ZrSb2 in Pnnm, axes c < a < b by r²SCAN -> lattice constant a 10.055 Å, lattice constant b 15.057 Å, lattice constant c 3.927 Å [expt.: a = 9.967, b = 14.968, c = 3.881 Å (diffraction, on the paper's own axes)]
wurtzite ZnO with Be on 25% of the cation sites, (0001) film at 0% biaxial strain, one quasi-random Zn36Be12O48 cell by LDA (remark: not checked against measurements) -> lattice constant a 3.054 Å, lattice constant c 4.937 Å